Formula	Symmetry	expt.	Theory	Remark	Result
NbRu₅Si₄	P4/mmm, no. 123	-	PET-OMAD-S (machine-learned potential)	-	single-crystal elastic constant C44 84.67 GPa; ν (Hill average) 0.329; longitudinal wave velocity of the polycrystalline aggregate 6.346 km/s; transverse elastic wave velocity in the polycrystal 3.203 km/s; Debye temperature ΘD from the average sound velocity 455.8 K
La₂FeAlC	P4/mmm, no. 123	-	MACE-MPA-0 (machine-learned potential)	-	single-crystal elastic constant C44 33.44 GPa; ν (Hill average) 0.311; longitudinal wave velocity of the polycrystalline aggregate 4.413 km/s; transverse elastic wave velocity in the polycrystal 2.313 km/s; Debye temperature ΘD from the average sound velocity 278.2 K
CsTlO₂	C2/m, no. 12	-	r2SCAN meta-GGA	-	single-crystal elastic constant C44 24.47 GPa; ν (Hill average) 0.370; longitudinal wave velocity of the polycrystalline aggregate 3.642 km/s; transverse elastic wave velocity in the polycrystal 1.656 km/s; Debye temperature ΘD from the average sound velocity 210.5 K
ZnWN₂	P6₃/mmc, no. 194	-	PET-OMat-S (machine-learned potential)	-	single-crystal elastic constant C44 18.35 GPa; ν (Hill average) 0.383; longitudinal wave velocity of the polycrystalline aggregate 5.720 km/s; transverse elastic wave velocity in the polycrystal 2.489 km/s; Debye temperature ΘD from the average sound velocity 386.8 K
BaV₂F₆	P3̄1m, no. 162	-	SevenNet-l3i5 (machine-learned potential)	not the ground state	single-crystal elastic constant C44 26.75 GPa; ν (Hill average) 0.356; longitudinal wave velocity of the polycrystalline aggregate 4.820 km/s; transverse elastic wave velocity in the polycrystal 2.279 km/s; Debye temperature ΘD from the average sound velocity 295.3 K
SrIrZn2	R-3m	-	SevenNet-0 (machine-learned potential)	-	single-crystal elastic constant C44 16.30 GPa; ν (Hill average) 0.396; longitudinal wave velocity of the polycrystalline aggregate 3.337 km/s; transverse elastic wave velocity in the polycrystal 1.387 km/s; Debye temperature ΘD from the average sound velocity 169.2 K
Pd₂CuIn	I4/mmm, no. 139	-	PET-OMat-S (machine-learned potential)	-	single-crystal elastic constant C44 65.42 GPa; ν (Hill average) 0.347; longitudinal wave velocity of the polycrystalline aggregate 4.362 km/s; transverse elastic wave velocity in the polycrystal 2.114 km/s; Debye temperature ΘD from the average sound velocity 282.5 K
Mn₆Ge₂P	P6̄2m, no. 189	-	MACE-MPA-0 (machine-learned potential)	-	single-crystal elastic constant C44 101.8 GPa; ν (Hill average) 0.271; longitudinal wave velocity of the polycrystalline aggregate 5.432 km/s; transverse elastic wave velocity in the polycrystal 3.046 km/s; Debye temperature ΘD from the average sound velocity 430.1 K
Rh₃Ni₄	I4/mmm, no. 139	-	SevenNet-l3i5 (machine-learned potential)	-	single-crystal elastic constant C44 135.1 GPa; ν (Hill average) 0.348; longitudinal wave velocity of the polycrystalline aggregate 5.844 km/s; transverse elastic wave velocity in the polycrystal 2.822 km/s; Debye temperature ΘD from the average sound velocity 407.2 K
Cs₄BeP₂	R3̄m, no. 166	-	PET-MAD-S 1.6 (machine-learned potential)	-	single-crystal elastic constant C44 3.80 GPa; ν (Hill average) 0.374; longitudinal wave velocity of the polycrystalline aggregate 2.428 km/s; transverse elastic wave velocity in the polycrystal 1.089 km/s; Debye temperature ΘD from the average sound velocity 106.6 K
ScPtIn₂	I4/mmm, no. 139	-	SevenNet-0 (machine-learned potential)	doubtful: it relaxed to a cell whose proportions differ from the given one's by over 8%	single-crystal elastic constant C44 12.62 GPa; ν (Hill average) 0.387; longitudinal wave velocity of the polycrystalline aggregate 3.222 km/s; transverse elastic wave velocity in the polycrystal 1.382 km/s; Debye temperature ΘD from the average sound velocity 167.7 K
HfFeNiSi₂	I4̄m2, no. 119	-	PET-OMat-S (machine-learned potential)	-	single-crystal elastic constant C44 100.2 GPa; ν (Hill average) 0.283; longitudinal wave velocity of the polycrystalline aggregate 6.051 km/s; transverse elastic wave velocity in the polycrystal 3.327 km/s; Debye temperature ΘD from the average sound velocity 463.9 K
YPS (Y₂Si₂O₇)	P4₃2₁2, no. 96	Y2Si2O7 (C2/m): Poisson's ratio 0.32	HSE06 hybrid DFT	-	single-crystal elastic constant C44 49.02 GPa; ν (Hill average) 0.300; longitudinal wave velocity of the polycrystalline aggregate 7.670 km/s; transverse elastic wave velocity in the polycrystal 4.102 km/s; Debye temperature ΘD from the average sound velocity 593.5 K
PdCoNiRhO₆	R3, no. 146	-	PET-OMat-S (machine-learned potential)	-	single-crystal elastic constant C44 102.4 GPa; largest normal-mode wavenumber at the simulation cell's Brillouin-zone center 593.2 1/cm; excess enthalpy over a mechanical mixture of R3 PdCo₂RhO₆ and R3 PdNi₂RhO₆ -3.282 meV per atom; ν (Hill average) 0.290; longitudinal wave velocity of the polycrystalline aggregate 6.583 km/s; transverse elastic wave velocity in the polycrystal 3.583 km/s
CoPt₂Ni₃	P3m1, no. 156	-	PET-OMat-S (machine-learned potential)	-	single-crystal elastic constant C44 78.61 GPa; ν (Hill average) 0.306; longitudinal wave velocity of the polycrystalline aggregate 4.983 km/s; transverse elastic wave velocity in the polycrystal 2.637 km/s; Debye temperature ΘD from the average sound velocity 375.8 K
Mg₄ScZn₅	P4/mmm, no. 123	-	DFT (PBEsol)	-	single-crystal elastic constant C44 54.40 GPa; ν (Hill average) 0.281; longitudinal wave velocity of the polycrystalline aggregate 4.750 km/s; transverse elastic wave velocity in the polycrystal 2.622 km/s; Debye temperature ΘD from the average sound velocity 336.2 K